Computed values

rhombohedral MoCo in #166 / PET-OMat-S (machine-learned potential) (remark: not the ground state) / formation energy: 0.3 eV per atom
brookite TiO2 in Pbca / GFN1-xTB (tight binding) / volume: 10 Å³ per atom; vs measured: volume 10.72 Å³/atom (diffraction)
W3ZrS7Te in P3m1, +0.8% biaxial strain in the (0001) plane / rev-vdW-DF2 / density of states within about 0.4 eV of the Fermi level: 0.170 states/eV per atom / energy relative to the unstrained cell: 1.749 meV/atom / mean in-plane stress, positive in tension: 1.860 GPa
triclinic C₆H₁₀N₄O in #2 / HSE06+D3 / calculated band gap: 5.1 eV
trigonal Hf₄ZrSSe₉ in #156 / HSE06+D3(BJ) / calculated smallest direct gap: 1.515 eV / hole mass (harmonic mean over directions): 0.403 m_e
monoclinic TiNb₂Si₃Ge₃ in #5 / PBEsol / formation energy: -0.6 eV per atom
CoPSe4 in C2/m / r²SCAN+rVV10 (remark: doubtful: the gap is so narrow that the bands may be inverted) / hole mass (harmonic mean over directions): 0.630 m_e
orthorhombic CdHgZn₃Se₅ in #44 / r²SCAN / volume: 25 Å³ per atom
AlInBi4Se8 in P2/m / PBEsol (remark: doubtful: it relaxed to a cell whose proportions differ from the given one's by over 8%) / volume: 26 Å³ per atom
trigonal GaAlPAs in #156, +1.5% (0001) biaxial strain / HSE06 / calculated band gap: 1.8 eV
NbV3Mo2Si2 in Pmm2, +1% uniaxial strain along [010] / MACE-MPA-0 (machine-learned potential) / volume: 14 Å³ per atom
triclinic C₇H₈P₂O₂ in #2 / HSE06+D3(BJ) / calculated band gap: 1.8 eV
HfZn3AlGa2 in P1 / r²SCAN / volume: 18 Å³ per atom
orthorhombic TaW₂Sn in #40 / PBEsol / formation energy: 0.1 eV per atom
cubic CoNiAl₂ in #225, same cell size and shape as NiAgAl₂ / PBEsol / magnetic moment: 0.2 μB per atom
orthorhombic AgNa₂AsS₄ in #31 / HSE03 / calculated band gap: 2.5 eV